Computed values

With rSCAN, we obtain for SrPtGa6 (P4/mmm) a formation energy of -0.55 eV per atom. With HLE16, we obtain for BN (P-6m2) (+3% uniaxial strain along [1-100], other dimensions held) a calculated band gap of 5.17 eV. Experimentally, unstrained BN (P-6m2) has an optical gap of 6.04 eV (deep-UV cryogenic micro-photoluminescence of the exciton).